Computed values

rock-salt InN (Fm-3m) by PET-OMat-S (machine-learned potential) => average volume per atom 13.1 A^3/atom; vs lab value: InN (P63mc): volume 15.39 Å³/atom (diffraction)
W2Mo2S3Se5 (P3m1), +1.6% biaxial strain in the (0001) plane, other dimensions held by HSE06@PBE => calculated bandgap energy 0.93 eV
trigonal S7 Sn4 Te1 (P3m1) by PBE+D3(BJ) => density of states within about 0.4 eV of the Fermi energy 0.158 states/eV per atom
cubic Cu2 Hg1 Zr1 (Fm-3m) by GGA-PBE => bulk elastic modulus 123 GPa
cubic Cu4 Sc1 Y3 (Im-3m) by GGA-PBEsol => average volume per atom 19.2 A^3/atom
β-K2Hg3Ge2S8 by GGA-PBEsol => average volume per atom 25.8 A^3/atom; vs lab value: volume 25.76 Å³/atom (293 K, diffraction)
orthorhombic Co1 Fe1 Ni2 (Pmmm), -2% biaxial strain parallel to (001) by GGA-PBEsol => density of states within about 0.2 eV of the Fermi energy 0.868 states/eV per atom, Fermi velocity averaged over the Fermi surface 2.750 10⁵ m/s, near-EF spin polarization -64.47 %, largest atomic spin magnetic moment 2.580 μ_B, elastic strain energy 13.88 meV/atom, direction-averaged in-plane stress σip (positive for tension) -10.38 GPa
orthorhombic Ge3 Si7 (Imm2), at p = 2 GPa by LDA => calculated Eg (direct) 0.354 eV
MgZnO2 (P-6m2), -1.5% biaxial strain in the (10-10) plane by rigid-ion Morse (force field) => average volume per atom 10.9 A^3/atom
tetragonal ZrOS (P4/nmm) by GGA-PBEsol (remark: doubtful) => εs 21.4
β-trisilicon tetranitride, at p = 9 GPa by HSE06@PBE => calculated bandgap energy 5.91 eV; vs lab value: Si3N4 (amorphous) at ambient pressure: band gap 5.0 eV (stoichiometric)
hexagonal trilithium nitride (Li3N) (P6/mmm), -0.5% biaxial strain parallel to (0001) by AM05 => electron effective mass 0.28 m_0